- Th₂Ni₂Bi(211) surface (space group P4/mbm, no. 127), NM calculation: DFT (r2SCAN) workfunction 3.3 eV
- RbNaCaLu4O8 (space group P21/m): DFT (r2SCAN) elongation of the Wulff polyhedron 1.03, equilibrium crystal shape (ECS) flatness 2.87, area fraction of the dominant facet family in the Wulff shape 55 %, Wulff-averaged surface energy 0.62 J/m², energy of formation of a 5 nm nanocrystal -3.189 eV/atom, sphericity of the Wulff shape 0.72
- Sr2YCu3O6 (space group P4/mmm), interstitial O: DFT (r2SCAN) Eb of one added O atom 1.21 eV, ΔV on adding one O atom -0.6 Å³, M_tot(host cell + one O atom) − M_tot(host cell) 0.00 μ_B, magnitude of the volume change on inserting one O atom 0.6 Å³
- Lu2Co3Ga (space group P63/mmc), (10-12) surface: RPBE (remark: on (10−12), next to Co and Lu) dissociative adsorption barrier of gas-phase N₂ (RPBE) 0.14 eV, RPBE energy barrier for N₂ dissociation from the molecularly adsorbed state 0.79 eV, RPBE transition-state energy for N₂ dissociation 0.14 eV, dissociative chemisorption energy of N₂ with fragments on neighbouring sites at the RPBE level -0.98 eV
- MgFe₂O₄ (space group C222₁, no. 20): DFT (r2SCAN) magnetic moment per atom 0.0 Bohr magnetons per atom; vs lab value: MgFe2O4 (spinel, Fd-3m): saturation moment per atom 0.157 μB (extrapolated to 0 K)
- Na₃GaO₃ (space group P2₁/c, no. 14): DFT (r2SCAN) magnetic moment per atom 0.0 Bohr magnetons per atom
- MgZnPN₃ (space group Cc, no. 9): DFT (r2SCAN) average volume per atom 11 Å^3/atom
- CaCu₅V₂O₁₂(010) surface (space group P2, no. 3): DFT (r2SCAN) surface energy 0.6 J/m²
- La₃₁InO₃₂Se₈S₁₆ (space group Cmm2, no. 35): DFT (r2SCAN) average volume per atom 20 Å^3/atom
- Sr2YSe3 (space group I4/mmm): r2SCAN+rVV10 average volume per atom 28 Å^3/atom
- Zr₃GeO₈ (space group Fmm2, no. 42): DFT (r2SCAN) average volume per atom 11 Å^3/atom; vs lab value: Zr3GeO8 (I-42m): volume 10.91 Å³/atom (diffraction)
- CaMg₃Se₄ (space group P-3m1, no. 164): DFT (r2SCAN) enthalpy of formation -1.6 eV/atom
- Ni₃TeO₆ (space group R3, no. 146): hybrid DFT (HSE06) enthalpy of formation -1.3 eV/atom; vs lab value: formation enthalpy -1265 kJ/mol (powder, 298 K, transpiration vapour pressure)
- SnTe (space group Cmcm, no. 63): rev-vdW-DF2 theoretical density 6.31 g/cm³, E_compound − E_competing phases 29 meV/atom; vs lab value: SnTe (Fm-3m): density 6.48 g/cm³
- CsErS₂ (space group P6₃/mmc, no. 194): r2SCAN+rVV10 modulus of elasticity in shear 30 GPa, tensile modulus 74 GPa
- Hf₃Os₂Sb₂ (space group I4/mmm, no. 139): DFT (r2SCAN) theoretical density 12.72 g/cm³, cohesive energy Ec 6.31 eV/atom, density of states at the Fermi energy 0.306 per eV per atom